{"formula": "BrOSb", "sg": "P4/nmm, no. 129", "xc": "HSE06 with spin-orbit coupling", "ΔEg (smallest vertical gap minus band gap, HSE06 with SOC) [eV]": 0.47, "HSE06 energy gap without minus with spin-orbit interaction [eV]": 0.06}
{"formula": "Bi2ILiSr", "sg": "P4/nmm, no. 129", "xc": "r2SCAN+rVV10, from the optical spectrum", "intraband plasma energy ħω_p [eV]": 6.08}
{"formula": "RbTlAl2Te4", "sg": "I422", "xc": "r2SCAN, of the electrons alone", "birefringence Δn": 0.129, "RI": 2.718}
{"formula": "Ba2ZnSe3", "sg": "Pnma", "xc": "r2SCAN+rVV10", "density [g/cm^3]": 5.40, "energy relative to the most stable decomposition products [meV/atom]": -16, "cohesive energy Ec [eV per atom]": 4.26}
{"formula": "Pb6S7Tl", "sg": "R-3, no. 148", "xc": "linear response in PBEsol", "λ": 0.71}
{"formula": "epsilon-FeHO2", "xc": "r2SCAN+U", "magnetic moment per atom [μB/atom]": 0.0}
{"formula": "Be5Sb2Br4", "sg": "P31m", "xc": "r2SCAN+rVV10", "formation enthalpy [eV per atom]": -0.4}
{"formula": "AgAsMoO6", "sg": "P2_12_12_1, no. 19", "xc": "DFT-r2SCAN", "theoretical Kane energy EP of the lowest direct interband transition [eV]": 0.01}
{"formula": "P2Zn", "sg": "Pna2_1, no. 33", "xc": "r2SCANh", "mean atomic volume [Å^3/atom]": 20, "measured": "P2Zn (P41212): volume = 19.99 Å³/atom (diffraction)"}
{"formula": "Au2PbTl", "sg": "P-6m2, no. 187", "xc": "DFT-PBEsol", "mean atomic volume [Å^3/atom]": 24}
{"formula": "Na2O2Sn", "sg": "Pbca, no. 61", "xc": "r2SCAN+rVV10", "magnetic moment per atom [μB/atom]": 0.0}
{"formula": "ordered Ta0.4Nb0.6", "sg": "Fmmm, no. 69", "xc": "DFT-r2SCAN", "solar-weighted absorptance of a planar surface [%]": 31, "−ε1/ε2 at 633 nm": 0.19, "633 nm reflectivity [%]": 50, "visible light transmittance of a 10 nm thick film [%]": 29}
{"formula": "PtSiZn", "sg": "F-43m, no. 216", "case": "compare: structure", "xc": "LDA against the same structure", "LDA energy above the lower-energy polymorph in the trial report [meV/atom]": 64}
{"formula": "NaHoIn6", "sg": "Fm-3m", "xc": "a learned potential, quasi-harmonic to first order, on a structure that the potential relaxed and DFT didn't", "orientationally averaged coefficient of linear thermal expansion α at 300 K from a machine-learned interatomic potential [ppm/°C]": 22.9, "average Grüneisen parameter at 300 K from a machine-learning potential": 1.96, "constant-volume temperature derivative of pressure at 300 K from a machine-learned force field [MPa/K]": 3.31, "axial thermal expansivity along a at T = 300 K using a machine-learned force field [ppm/°C]": 22.9, "MLIP-predicted axial thermal expansion coefficient αb at 300 K [ppm/°C]": 22.9, "MLIP-predicted c-axis CTE at 300 K [ppm/°C]": 22.9}
{"formula": "LuMgPd2", "sg": "Fm-3m, no. 225", "case": "wavelength: 633, thickness: 10", "xc": "PBEsol, from the optical spectrum", "intraband plasma energy ħω_p [eV]": 6.78}
{"formula": "InZrN2", "sg": "R-3m", "xc": "DFT-PBE", "formation enthalpy [eV per atom]": -0.5}